Computed values

| Formula | Symmetry | Case | Functional | Remark | Result | observed |
|---|---|---|---|---|---|---|
| HfZrTi₂O₈ | Cm | +3.38% shear strain between [010] and [100] | PBE | doubtful | mean electron mass 1.99 m_e | - |
| TiNbAl₆ | P4/mmm | - | revTPSS | - | volume 16 Å³/atom | - |
| PbSiBr₆ | C2 | - | PBE+D3(BJ) | - | density 4.536 g/cm³; mean distance to the nearest neighbour 2.499 Å; lattice constant a 7.006 Å; lattice constant b 12.41 Å; lattice constant c 6.482 Å; β of the conventional cell 111.7 ° | - |
| aluminum arsenide (AlAs) | - | -3% uniaxial strain along [111], other dimensions held | PBE | - | static permittivity 11 | unstrained AlAs (zincblende, F-43m): static permittivity 10.06 |
| YSc2N3 | I4/mmm | +2.4% biaxial strain in the (001) plane | PBEsol | without LO-TO splitting | top optical phonon 597 cm-1 | - |
| polar orthorhombic zirconium dioxide | - | -3.6% biaxial strain in the (100) plane | HSE06@PBE | - | theoretical band gap 5.7 eV | unstrained ZrO2 (phase not stated): band gap 5.8 eV |
| VSn2S6 | P-3m1 | +2% biaxial strain in the (0001) plane | PBE+D3(BJ) | - | lattice constant a 3.621 Å; lattice constant c 16.66 Å; density 4.221 g/cm³; mean distance to the nearest neighbour 2.526 Å; shortest distance from S to its first shell of neighbours 2.438 Å; longest distance from S to its first shell of neighbours 2.571 Å | - |
| Cs₃As₅O₉ | P31m | - | PBE | - | mean electron mass 0.63 m_e | - |
| AlIn3Bi4 | P-43m | - | PBEsol | - | lowest optical phonon at the zone centre (negative if imaginary) 18.74 cm⁻¹ | - |
| Ti₂MoN₃ | I4/mmm | - | PET-MAD-S 1.6 (machine-learned potential) | without LO-TO splitting | top optical phonon 572 cm-1 | - |
| WTiO₄ | P6̄m2 | - | r2SCAN+D3(BJ)-ATM | doubtful | density of states within about 0.2 eV of the Fermi level 0.142 states/eV per atom | - |
| In₂Ga₂AlN₅ | Imm2 | - | GFN1-xTB (tight binding) | - | lowest optical phonon at the zone centre (negative if imaginary) 65.23 cm⁻¹ | - |
| simple cubic arsenic | - | - | PBE | - | volume 20 Å³/atom | As (R-3m): volume 21.53 Å³/atom (diffraction) |
| KSbO₂ | R3̄m | - | rev-vdW-DF2 | - | theoretical smallest direct gap 1.457 eV | - |
| TaNb₄N₅ | Cm | -1% uniaxial strain along [001] | PET-MAD-S 1.6 (machine-learned potential) | - | volume 11 Å³/atom | - |
| fcc Ir | Fm-3m | - | vdW-DF2 | - | density of states within about 0.2 eV of the Fermi level 1.116 states/eV per atom; mean Fermi velocity 6.831 10⁵ m/s; shear modulus (Hill average) 147.8 GPa; Young's modulus (Hill average) 369.2 GPa; elastic constant C11 393.6 GPa; elastic constant C12 171.2 GPa | shear modulus 221 GPa (fcc), Young's modulus 515 GPa (fcc), C11 580 GPa (fcc, 298 K), C12 242 GPa (single crystal, 300 K) |